{"compound": "LaTiTaO6", "space_group": "P-31c", "method": "r2SCAN+D3(BJ)-ATM", "atomic volume [Å3/atom]": 13.4}
{"compound": "Pb3Sn2SeTe4", "space_group": "#107", "system": "+2.4% axial strain in the [100] direction", "method": "LDA", "atomic volume [Å3/atom]": 30.9}
{"compound": "CdZn3SeTe3", "space_group": "#38", "system": "(010) in-plane biaxial strain of -0.5%", "method": "Stillinger-Weber (force field)", "atomic volume [Å3/atom]": 28.1}
{"compound": "Ti2NAs", "space_group": "#194", "method": "LDA", "atomic volume [Å3/atom]": 12.3}
{"compound": "Hf2TiAlC4", "space_group": "#47", "method": "HSE06", "atomic volume [Å3/atom]": 11.4}
{"compound": "KSeO2F", "space_group": "#11", "system": "-0.8% axial strain in the [100] direction", "method": "PBEsol", "atomic volume [Å3/atom]": 18.2}
{"compound": "SnSe2", "space_group": "#122", "system": "-4.5% axial strain in the [110] direction", "method": "PET-OMat-S (machine-learned potential)", "atomic volume [Å3/atom]": 33.4, "lab value": "unstrained SnSe2 (P-3m1): volume 25.74 Å³/atom (diffraction)"}
{"compound": "HfZrMoGa", "space_group": "P4mm", "method": "r2SCAN", "atomic volume [Å3/atom]": 18.5}
{"compound": "CsYIn2I6", "space_group": "#146", "method": "PET-OMat-S (machine-learned potential)", "atomic volume [Å3/atom]": 51.3}
{"compound": "InGa2Sb3", "space_group": "#44", "method": "AM05", "atomic volume [Å3/atom]": 30.7}
{"compound": "YInSe3", "space_group": "#156", "method": "r2SCAN+D3(BJ)", "atomic volume [Å3/atom]": 28.8}
{"compound": "CuAl", "space_group": "P2/m", "method": "PBEsol", "atomic volume [Å3/atom]": 13.0, "lab value": "CuAl (C2/m): volume 14.03 Å³/atom (diffraction)"}
{"compound": "Hf3Ti2In", "space_group": "#65", "method": "r2SCAN", "atomic volume [Å3/atom]": 20.4}
{"compound": "Ba2Zn2SiPb", "space_group": "Amm2", "method": "PBEsol", "atomic volume [Å3/atom]": 28.9}
{"compound": "In2AsSb", "space_group": "Pmm2", "method": "r2SCAN", "atomic volume [Å3/atom]": 31.8}
{"compound": "GeSiC2", "space_group": "P-6m2", "system": "at 1.5 GPa", "method": "GFN1-xTB (tight binding)", "remark": "doubtful: it relaxed to a cell whose proportions differ from the given one's by over 8%", "atomic volume [Å3/atom]": 16.9}
{"compound": "Mg3Pt2Au", "space_group": "P4/mmm", "system": "-0.75% biaxial strain in the (110) plane", "method": "r2SCAN", "atomic volume [Å3/atom]": 16.0}
{"compound": "Lu2O2Te", "space_group": "#164", "system": "(10-10) in-plane biaxial strain of -0.5%", "method": "HSE06", "atomic volume [Å3/atom]": 17.8}
{"compound": "hcp Au", "space_group": "#194", "method": "PBEsol", "atomic volume [Å3/atom]": 17.0, "lab value": "volume 17.77 Å³/atom (diffraction)"}
{"compound": "Y2AsN", "space_group": "#123", "system": "P = 10 GPa", "method": "LDA", "atomic volume [Å3/atom]": 17.4}
{"compound": "Sn2SSeTe2", "space_group": "#156", "system": "(0001) in-plane biaxial strain of +1%", "method": "optB86b-vdW", "atomic volume [Å3/atom]": 27.4}
{"compound": "MgPt5", "space_group": "#65", "system": "+0.75% axial strain in the [100] direction", "method": "EAM (force field)", "atomic volume [Å3/atom]": 15.5}
{"compound": "CoSn2", "space_group": "#225", "system": "(001) in-plane biaxial strain of +1%", "method": "WC", "atomic volume [Å3/atom]": 19.4, "lab value": "unstrained CoSn2 (I4/mcm): volume 18.42 Å³/atom (diffraction)"}
{"compound": "In4P2AsSb", "space_group": "P3m1", "method": "PBEsol", "atomic volume [Å3/atom]": 28.3}